Benchmark for UNiGa5 (P4/mmm)

Volume
- calculated, r²SCAN: 17.27 Å³/atom
- measured: 17.32 Å³/atom (diffraction)

Band gap
- calculated, r²SCAN: 0.00 eV
- measured: 0 eV (a metal, no gap)